DFT results

crystal & symmetry & theory & remark & result & experimental value \\
\hline
AlB4P4Sb & Imm2 & r2SCAN meta-GGA & - & polycrystalline shear wave velocity 5.468 km/s; θD from the mean sound velocity 735.7 K & - \\
Ga4Te5Se & P1 & PET-OMat-S (machine-learned potential) & - & polycrystalline shear wave velocity 1.747 km/s; θD from the mean sound velocity 180.6 K & - \\
Al2Li2TeSe3 & C2 & PET-OMAD-S (machine-learned potential) & - & polycrystalline shear wave velocity 2.054 km/s; θD from the mean sound velocity 235.7 K & - \\
Sn2ZnPb3S6 & C2/m & DFT (PBEsol) & - & polycrystalline shear wave velocity 1.801 km/s; θD from the mean sound velocity 208.8 K & - \\
rubidium azide & R-3m & DFT (PBEsol) & doubtful: two programs disagree under PBEsol & polycrystalline shear wave velocity 1.330 km/s & - \\
gallium nitride & P42/mnm & PET-OMAD-S (machine-learned potential) & - & polycrystalline shear wave velocity 3.779 km/s; θD from the mean sound velocity 549.4 K & GaN (P63mc): transverse speed of sound = 4.44 km/s (from the single-crystal elastic constants), Debye temperature = 600 K (298 K) \\
SnInPt10 & C2/m & PET-MAD-S 1.6 (machine-learned potential) & - & polycrystalline shear wave velocity 1.511 km/s; θD from the mean sound velocity 202.1 K & - \\
IrRuHfY & I4/mmm & MACE-MPA-0 (machine-learned potential) & - & polycrystalline shear wave velocity 2.265 km/s; θD from the mean sound velocity 285.1 K & - \\
SnTiHfO6 & P312 & SevenNet-l3i5 (machine-learned potential) & - & polycrystalline shear wave velocity 3.670 km/s; θD from the mean sound velocity 535.9 K & - \\
AuCuPd8 & Cmmm & PET-OMAD-S (machine-learned potential) & - & polycrystalline shear wave velocity 1.879 km/s; θD from the mean sound velocity 259.5 K & - \\
Cd2Hg4TeS3Se2 & P1 & PET-OMAD-S (machine-learned potential) & - & polycrystalline shear wave velocity 1.417 km/s; θD from the mean sound velocity 157.4 K & - \\
Ti3CoPt2Ge3 & R32 & PET-OMat-S (machine-learned potential) & - & polycrystalline shear wave velocity 2.634 km/s; θD from the mean sound velocity 356.1 K & - \\
CdPb3S4 & C2/m & DFT (PBEsol) & - & polycrystalline shear wave velocity 1.881 km/s; θD from the mean sound velocity 216.9 K & - \\
Pd2Ba2Si3Ge3 & C2 & PET-OMat-S (machine-learned potential) & - & polycrystalline shear wave velocity 2.412 km/s; θD from the mean sound velocity 288.9 K & - \\
TiZr3Se8 & Cm & r2SCAN meta-GGA & - & polycrystalline shear wave velocity 2.212 km/s; θD from the mean sound velocity 258.2 K & - \\
Cu2Pt5Pd & I4/mmm & DFT (PBEsol) & - & polycrystalline shear wave velocity 2.165 km/s; θD from the mean sound velocity 299.9 K & - \\